PBEsol predicts that 2H-copper(I) aluminate (P6$_3$/mmc, no. 194) (biaxially strained by +1% in the (0001) plane) has a cell parameter a of 2.878 Å, a unit-cell edge length c of 11.25 Å, a density of 5.044 g/cc, a ⟨d$_{NN}$⟩ of 1.869 Å, a shortest Cu nearest-neighbour distance of 1.853 Å and a first-shell Cu bond distance (max.) of 1.853 Å. As measured, unstrained CuAlO2 (P63/mmc) has a = 2.858, c = 11.293 Å (diffraction). As measured, unstrained CuAlO2 (delafossite, R-3m) has a density of 5.06 g/cm³.
PBEsol gives Fe2TiO4 (Fd-3m) a cell parameter a of 8.402 Å, a density of 5.008 g/cc and a ⟨d$_{NN}$⟩ of 1.911 Å. Experiment gives it a = 8.529 Å (ulvaspinel) and a density of 4.776 g/cm³ (ulvospinel).
PBEsol gives CuPt-ordered InGaSb2 (R3m) (-2% biaxial strain in the (0001) plane) a cell parameter a of 4.379 Å, a unit-cell edge length c of 22.18 Å, a density of 5.789 g/cc, a ⟨d$_{NN}$⟩ of 2.676 Å, a shortest Sb nearest-neighbour distance of 2.641 Å and a first-shell Sb bond distance (max.) of 2.812 Å.
PBEsol predicts that NaAgSe (P4/nmm, no. 129) has a cell parameter a of 4.588 Å, a unit-cell edge length c of 6.487 Å, a density of 5.104 g/cc and a ⟨d$_{NN}$⟩ of 2.789 Å.
PBEsol gives BST 50/50 (Amm2, no. 38) (P = 2 GPa) a cell parameter a of 7.827 Å, a unit-cell parameter b of 5.554 Å, a unit-cell edge length c of 5.559 Å, a density of 5.727 g/cc, a ⟨d$_{NN}$⟩ of 2.075 Å and a shortest Sr nearest-neighbour distance of 2.693 Å.
PBE gives MnRh$_3$Pd$_3$P$_4$ (Amm2, no. 38) a cell parameter a of 3.484 Å, a unit-cell parameter b of 7.214 Å and a unit-cell edge length c of 12.49 Å.
PBE+D3(BJ) gives Na2La2SbCl5 (I4/mmm) (at 2 GPa) a cell parameter a of 5.953 Å, a unit-cell edge length c of 17.20 Å, a density of 3.394 g/cc, a ⟨d$_{NN}$⟩ of 2.832 Å, a shortest Na nearest-neighbour distance of 3.028 Å and a first-shell Na bond distance (max.) of 3.273 Å.
PBE gives Pt$_2$Ni$_2$SiGe$_3$ (Pm, no. 6) a cell parameter a of 5.533 Å, a unit-cell parameter b of 3.610 Å, a unit-cell edge length c of 6.029 Å, a density of 10.39 g/cc, a ⟨d$_{NN}$⟩ of 2.420 Å and an interaxial angle β in the conventional cell of 90.45 deg.
PBEsol gives Sc$_3$NSe$_3$ (P$\bar{6}$2m, no. 189) a cell parameter a of 6.641 Å, a unit-cell edge length c of 3.554 Å, a density of 4.720 g/cc, a ⟨d$_{NN}$⟩ of 2.310 Å, a shortest N nearest-neighbour distance of 1.917 Å and a first-shell N bond distance (max.) of 1.917 Å.
PBE gives GeSi$_2$O$_6$ (C222, no. 21) (biaxially strained by -0.5% in the (001) plane) a cell parameter a of 5.142 Å, a unit-cell parameter b of 9.059 Å, a unit-cell edge length c of 5.733 Å, a density of 2.796 g/cc, a ⟨d$_{NN}$⟩ of 1.636 Å and a shortest O nearest-neighbour distance of 1.619 Å.
r²SCAN predicts that MnTiO3 (R3c) (+1.5% biaxial strain in the (0001) plane) has a cell parameter a of 5.252 Å, a unit-cell edge length c of 13.63 Å, a density of 4.615 g/cc, a ⟨d$_{NN}$⟩ of 1.926 Å, a shortest Ti nearest-neighbour distance of 1.877 Å and a first-shell Ti bond distance (max.) of 1.877 Å. In experiments on unstrained MnTiO3 (II, R3c), a = 5.205, c = 13.699 Å (298 K). In experiments on unstrained MnTiO3 (LiNbO3 structure (MnTiO3-II), R3c), the density is 4.68 g/cm³.
PBEsol gives CsRbOs$_4$O$_{12}$ (I$\bar{4}$m2, no. 119) (biaxially strained by -3% in the (001) plane) a cell parameter a of 6.942 Å, a unit-cell edge length c of 10.35 Å, a density of 7.801 g/cc, a ⟨d$_{NN}$⟩ of 2.005 Å, a shortest O nearest-neighbour distance of 1.844 Å and an ε$_⊥$ (normal to the (001) plane) of 2.355 %.
PBE predicts that La$_2$MnSnO$_6$ (Fm$\bar{3}$m, no. 225) (P = 10 GPa) has a cell parameter a of 7.968 Å, a density of 7.189 g/cc, a ⟨d$_{NN}$⟩ of 2.147 Å and an avg. NN distance at the Mn site (6 neighbors) of 1.976 Å.
LDA predicts that Ag$_2$YInTe$_4$ (I$\bar{4}$, no. 82) has a cell parameter a of 6.383 Å, a unit-cell edge length c of 13.07 Å, a density of 5.800 g/cc and a ⟨d$_{NN}$⟩ of 2.756 Å.
PBEsol predicts that Cs2TeI6 (Fm-3m) has a cell parameter a of 11.61 Å, a density of 4.903 g/cc, a ⟨d$_{NN}$⟩ of 3.193 Å, a shortest Cs nearest-neighbour distance of 4.104 Å and a first-shell Cs bond distance (max.) of 4.104 Å. Experiment gives it a = 11.589 Å (10 K, time-of-flight neutron powder diffraction) and a density of 4.83 g/cm³ (K2PtCl6 type, calculated from X-ray cell, X-ray powder diffraction).
PBEsol gives AgCu$_2$Al (P$\bar{6}$m2, no. 187) a cell parameter a of 2.760 Å, a unit-cell edge length c of 8.300 Å, a density of 7.941 g/cc and a ⟨d$_{NN}$⟩ of 2.572 Å.
PBE gives CoNiTe$_2$ (P$\bar{3}$m1, no. 164) (+2% [0001] uniaxial strain) a cell parameter a of 3.949 Å, a unit-cell edge length c of 5.394 Å, a density of 8.498 g/cc, a ⟨d$_{NN}$⟩ of 2.634 Å, a shortest Co nearest-neighbour distance of 2.619 Å and a first-shell Co bond distance (max.) of 2.697 Å.
LDA predicts that Cd$_5$ZnTe$_6$ (P3m1, no. 156) has a cell parameter a of 4.479 Å, a unit-cell edge length c of 22.18 Å, a density of 6.003 g/cc, a ⟨d$_{NN}$⟩ of 2.736 Å, a shortest Zn nearest-neighbour distance of 2.616 Å and a first-shell Zn bond distance (max.) of 2.692 Å.
r²SCAN gives ZrTaCSi (R3m) a cell parameter a of 3.232 Å, a unit-cell edge length c of 19.93 Å, a density of 8.632 g/cc and a ⟨d$_{NN}$⟩ of 2.349 Å.
r²SCAN predicts that α-copper indium selenide has a cell parameter a of 5.804 Å, a unit-cell edge length c of 11.67 Å, a density of 5.681 g/cc and a ⟨d$_{NN}$⟩ of 2.472 Å. Experiment gives it a = 5.8, c = 11.5 Å (chalcopyrite) and a density of 5.77 g/cm³ (chalcopyrite).
r²SCAN predicts that HfGe2TiO8 (C2/m) (+2% biaxial strain in the (010) plane) has a cell parameter a of 9.336 Å, a unit-cell parameter b of 5.880 Å, a unit-cell edge length c of 4.679 Å, a density of 6.461 g/cc, a ⟨d$_{NN}$⟩ of 1.934 Å and a shortest Ti nearest-neighbour distance of 1.932 Å.
PBEsol predicts that an atomically thin sheet of vanadium(III) oxide bromide has a cell parameter a of 3.364 Å, a unit-cell parameter b of 3.837 Å, a ⟨d$_{NN}$⟩ of 2.131 Å, a geometric thickness (center to center of the outermost atoms) of 5.240 Å, a shortest V nearest-neighbour distance of 1.951 Å and a first-shell V bond distance (max.) of 2.074 Å.
PBEsol gives MgCd$_3$Zn$_2$Te$_6$ (P3m1, no. 156) (biaxially strained by +1% in the (0001) plane) a cell parameter a of 4.517 Å, a unit-cell edge length c of 22.01 Å, a density of 5.372 g/cc, a ⟨d$_{NN}$⟩ of 2.735 Å, a shortest Cd nearest-neighbour distance of 2.793 Å and a first-shell Cd bond distance (max.) of 2.806 Å.
r²SCAN gives MoCSi (I4mm, no. 107) (biaxially strained by +1% in the (001) plane) a cell parameter a of 2.985 Å, a unit-cell edge length c of 8.593 Å, a density of 5.901 g/cc, a ⟨d$_{NN}$⟩ of 2.099 Å, a shortest Mo nearest-neighbour distance of 2.148 Å and a first-shell Mo bond distance (max.) of 2.148 Å.
PBE predicts that TiCo6Ge3Si3 (P3m1) has a cell parameter a of 4.952 Å, a unit-cell edge length c of 7.574 Å, a density of 7.264 g/cc, a ⟨d$_{NN}$⟩ of 2.392 Å, a shortest Si nearest-neighbour distance of 2.353 Å and a first-shell Si bond distance (max.) of 2.549 Å.
LDA predicts that an atomically thin sheet of HfPtSe$_2$Te$_2$ has a cell parameter a of 3.778 Å, a unit-cell parameter b of 6.260 Å, a ⟨d$_{NN}$⟩ of 2.582 Å, a geometric thickness (center to center of the outermost atoms) of 3.444 Å, a shortest Te nearest-neighbour distance of 2.638 Å and a first-shell Te bond distance (max.) of 2.919 Å.
PBE gives La4Y2O9 (C2/m) (+2% biaxial strain in the (001) plane) a cell parameter a of 14.18 Å, a unit-cell parameter b of 3.939 Å, a unit-cell edge length c of 8.826 Å, a density of 6.103 g/cc, a ⟨d$_{NN}$⟩ of 2.318 Å and a shortest La nearest-neighbour distance of 2.351 Å.
LDA predicts that lithium metahafnate (C2/m, no. 12) (biaxially strained by +2% in the (001) plane) has a cell parameter a of 9.528 Å, a unit-cell parameter b of 4.206 Å, a unit-cell edge length c of 3.129 Å, a density of 6.367 g/cc, a ⟨d$_{NN}$⟩ of 1.983 Å and a shortest O nearest-neighbour distance of 1.933 Å. In the lab, unstrained Li2HfO3 (Cc) shows a density of 6.54 g/cm³ (directly measured, not X-ray density).
PBEsol predicts that CaNiGeH (P4/nmm) has a cell parameter a of 3.948 Å, a unit-cell edge length c of 7.561 Å, a density of 4.859 g/cc, a ⟨d$_{NN}$⟩ of 2.303 Å, a shortest H nearest-neighbour distance of 2.283 Å and a first-shell H bond distance (max.) of 2.283 Å. As measured, it has a = 3.999, c = 7.76 Å (diffraction).
PBEsol gives Rb$_2$PdAgF$_6$ (I4/mmm, no. 139) (-2% [001] uniaxial strain) a cell parameter a of 6.138 Å, a unit-cell edge length c of 8.498 Å, a density of 5.179 g/cc, a ⟨d$_{NN}$⟩ of 2.266 Å, a shortest Ag nearest-neighbour distance of 2.227 Å and a first-shell Ag bond distance (max.) of 2.269 Å.
PBEsol predicts that Tl2SbBi (P4/mmm) (+1% uniaxial strain along [001]) has a cell parameter a of 4.721 Å, a unit-cell edge length c of 5.231 Å, a density of 10.53 g/cc, a ⟨d$_{NN}$⟩ of 3.339 Å, a shortest Tl nearest-neighbour distance of 3.339 Å and a first-shell Tl bond distance (max.) of 3.523 Å.
PBE+D3(BJ) predicts that trigonal elemental selenium (P3$_2$21, no. 154) (+1.6% [11$\bar{2}$0] uniaxial strain) has a cell parameter a of 4.063 Å, a unit-cell edge length c of 5.119 Å, a density of 5.322 g/cc, a ⟨d$_{NN}$⟩ of 2.440 Å, a shortest Se nearest-neighbour distance of 2.440 Å and a first-shell Se bond distance (max.) of 2.444 Å. Measurements on unstrained Se (trigonal (A8), P3121) find a = 4.364, c = 4.959 Å. Measurements on unstrained Se (α, blue, hexagonal, P3121) find a density of 4.79 g/cm³ (293 K).